Calculated properties

DFT-HSE06 predicts that Pb2TeSe in R-3m has a calculated band gap of 0.94 eV. As measured, PbSe0.5Te0.5 (alloy, Fm-3m) has a band gap of 0.3 eV (300 K, optical gap).